[r2SCAN] Al3MgGeN5 in Pmn21, (100) surface plane: surface energy = 2.23 J/m²
[r2SCAN] CaYIr4 in P63mc: magnetic moment = 0.00 μB per atom
[r2SCAN+rVV10] Ba4PbBi5 in C2/m: density = 7.78 g/cm³, energy above competing phases = 9 meV/atom, cohesive energy = 3.39 eV/atom, states at Fermi level = 0.48 per eV per atom
[r2SCAN+rVV10] ZnCsBrCl2 in Pnma: calculated band gap = 4.33 eV
[r2SCAN] TiPd2O6 in P21/m: density = 5.66 g/cm³, cohesive energy = 4.70 eV/atom
[r2SCAN] PbSnS2 in Pmc21: electronic permittivity by r2SCAN = 11.91
[r2SCAN] AlSiCN in R3m: volume = 10.4 Å³ per atom
[PBEsol] BaLi2SiS4 in I-42m: magnetic moment = 0.00 μB per atom
[DD-r2SCANH with spin-orbit coupling] Mg2Ba4B3C9O15N9 in R3: excess of the least direct gap over the band gap by DD-r2SCANH = 0.02 eV
[r2SCAN+rVV10] pyrite-type CdS2: volume = 21.0 Å³ per atom
[r2SCAN+rVV10] Al4InSb5 in I-4: magnetic moment = 0.00 μB per atom
[HSE06] Ge2SiN4 in P21/m: calculated least direct gap = 4.49 eV, calculated band gap with spin-orbit coupling = 4.43 eV
[r2SCAN+U] MoO2F in P4/mmm: magnetic moment = 0.00 μB per atom
[r2SCAN] ZnMnS2 in Pmc21, (100) surface: surface energy = 0.55 J/m²
[r2SCAN+rVV10] Ga3N2O2F11 in P21/c: shear modulus = 33 GPa, Young's modulus = 83 GPa
[r2SCAN] Cd2Si3Se6S2 in P2: bulk modulus = 31 GPa
[r2SCAN] Re2TaTi in R-3m, (10-10) surface plane: work function = 4.11 eV
[r2SCAN] Al3BS6 in P21/c, (011) surface plane: surface energy = 0.41 J/m²
[r2SCAN+rVV10] NaAsS2 in Cc: volume = 22.9 Å³ per atom; vs lab value: NaAsS2 (P21/c): volume = 23.00 Å³/atom (diffraction)
[Boltzmann equation in PET-MAD, on a structure that the potential relaxed and DFT didn't] InAgTeSe in I212121, temperature: 300: mean lattice thermal conductivity at 300 K by the Boltzmann equation in a learned potential = 0.96 W/(m K), lattice thermal conductivity in its best direction at 300 K by the Boltzmann equation in a learned potential = 1.01 W/(m K), lattice thermal conductivity in its worst direction at 300 K by the Boltzmann equation in a learned potential = 0.92 W/(m K), ratio of the best direction's lattice thermal conductivity to the worst's at 300 K by the Boltzmann equation in a learned potential = 1.10, mean lattice thermal conductivity with one isotope of each element at 300 K by the Boltzmann equation in a learned potential = 0.96 W/(m K), mean width of the phonons, as a share of their frequency, at 300 K by the Boltzmann equation in a learned potential = 5.82 %
[r2SCAN, from the optical spectrum] Fe2Ti2Ba2As4O in I4/mmm: plasma energy of the free electrons = 2.07 eV; vs lab value: plasma energy = 2.68 eV (single crystal, in the basal plane, 300 K, Reflectance)
[Boltzmann equation in PET-OMat, on a structure that the potential relaxed and DFT didn't] WTa2EuS6 in Amm2, temperature: 300: mean lattice thermal conductivity at 300 K by the Boltzmann equation in a learned potential = 7.86 W/(m K), lattice thermal conductivity in its best direction at 300 K by the Boltzmann equation in a learned potential = 11.46 W/(m K), lattice thermal conductivity in its worst direction at 300 K by the Boltzmann equation in a learned potential = 1.99 W/(m K), ratio of the best direction's lattice thermal conductivity to the worst's at 300 K by the Boltzmann equation in a learned potential = 5.75, mean lattice thermal conductivity with one isotope of each element at 300 K by the Boltzmann equation in a learned potential = 8.08 W/(m K), mean width of the phonons, as a share of their frequency, at 300 K by the Boltzmann equation in a learned potential = 0.42 %
[HSE06] Ca2RuC6 in R-3m: magnetic moment = 0.00 μB per atom
[r2SCAN] Be2Au in P63/mmc: magnetic moment = 0.00 μB per atom
[HSEsol] AlCdSiAs3 in C2221: volume = 23.0 Å³ per atom
[rev-vdW-DF2] NbSe5 in Cmcm: magnetic moment = 0.00 μB per atom
[r2SCAN] Al3Ca in R-3m, (10-11) surface plane: surface energy = 0.89 J/m²
[r2SCAN+U] chromium(II) fluoride in Pbca: largest atomic moment = 3.12 μB, magnetisation = 1.26 T, lead of parallel spins over the best other order = 6 meV per magnetic atom; vs lab value: CrF2 (P21/c): ordered moment = 3.6 μB (for Cr, give or take 0.2, at 1.9 K, by neutron diffraction, on a powder)
[r2SCAN] Cu4Mg2PmGe4 in I4/mmm: formation energy = -0.38 eV per atom
[r2SCANh] ZrHfSr2Se2S4 in P21/c: volume = 24.6 Å³ per atom
[r2SCAN+rVV10] pyrite-type iridium ditelluride: formation energy = -0.26 eV per atom
[HSE06] MgSc(CN2)N in R3m: calculated band gap = 3.85 eV